Simulation summary

## orthorhombic SrPdZn2In in Imm2
DFT-LDA results
N(E) within ~0.2 eV of EF: 0.536 states/eV per atom

## W2GaP in P4mm
HSEsol results
remark: without LO-TO splitting
ω_max(Γ): 327 cm-1

## LuAuSi in P63/mmc
DFT-LDA results
remark: doubtful
N(E) within ~0.2 eV of EF: 0.358 states/eV per atom

## SrLa2Au in P4mm
PBEsol+D3(BJ) results
volume: 29.8 Å³/atom

## monoclinic Mg2Si2As3P in C2
DFT (PBEsol) results
vL (polycrystal): 5.588 km/s
S-wave velocity of the polycrystalline material: 2.918 km/s
elastic-constant Debye temperature TD: 343.5 K

## orthorhombic ZnGeN2 in Pna21, under biaxial strain of +1.5% in the (001) plane
HSE06 hybrid DFT results
computed E_gap: 3.17 eV
expt.: unstrained ZnGeN2 (Pna21): band gap = 3.4 eV (photoluminescence)

## rhombohedral Sb4AlN5 in R3m
HSE06 hybrid DFT results
computed smallest direct gap: 0.580 eV

## cubic AgTl2AlF6 in Fm-3m
DD-RSH-CAM+SOC results
computed E_gap: 6.78 eV

## tetragonal Zr4W in I4/m, constrained to the Ti4W lattice
HSEsol results
N(E) within ~0.2 eV of EF: 0.821 states/eV per atom

## monoclinic Ba2SrAl2As4 in C2/m
sX-LDA results
computed E_gap: 0.49 eV

## monoclinic CaGeI4 in C2/m
r2SCAN meta-GGA results
remark: doubtful
hole effective mass mh* harmonically averaged over directions: 0.978 mₑ

## monoclinic RuAl in P2/m
HSE06 hybrid DFT results
volume: 13.6 Å³/atom
expt.: RuAl (Pm-3m): volume = 13.39 Å³/atom (diffraction)

## triclinic Ba2Ga2TaNbO10 in P-1, under biaxial strain of +2.4% in the (001) plane
r2SCAN meta-GGA results
static dielectric constant: 29.2

## monoclinic ReWS2Se2 in Cm
r2SCAN+rVV10 results
density ρ: 8.514 g/cm3
average distance from each atom to its closest neighbor: 2.422 Å
lattice parameter along the a axis: 12.96 Å
lattice parameter b: 3.209 Å
c-axis length: 5.603 Å
angle between the a and c axes of the conventional cell: 97.39 deg

## GaCl3 in P-1, at 3 GPa
HSE06+D3 results
computed smallest direct gap: 5.281 eV

## tetragonal Li4HfS4 in I-42m
HSE06+BSE results
Eb^exc of the direct-exciton ground state: 1.181 eV
lowest dipole-allowed exciton energy: 3.639 eV
refractive index at 589 nm including excitonic effects: 2.172

## rhombohedral ZnHgPb2O6 in R3
DFT (PBEsol) results
volume: 13.3 Å³/atom

## hexagonal YCu3Al2 in P6/mmm
HSE06 hybrid DFT results
volume: 16.1 Å³/atom

## A15 V3Ni
DFT (PBEsol) results
N(E) within ~0.4 eV of EF: 1.323 states/eV per atom

## hexagonal MnAgGa in P63/mmc
DFT (PBEsol) results
remark: without LO-TO splitting
ω_max(Γ): 221 cm-1

## tetragonal Sr2F2ClBr in P4mm, constrained to the Ba2F2ClBr lattice
M11 results
computed smallest direct gap: 11.01 eV

## BiTe2 in C2/m
DFT-LDA results
remark: without LO-TO splitting
ω_max(Γ): 137 cm-1

## cubic CsLi3Br4 in Pm-3m
DFT (PBEsol) results
elastic-constant Debye temperature TD: 177.7 K

## Mg2PbS3 in P-3m1
DFT-LDA results
electron effective mass m*: 0.38 mₑ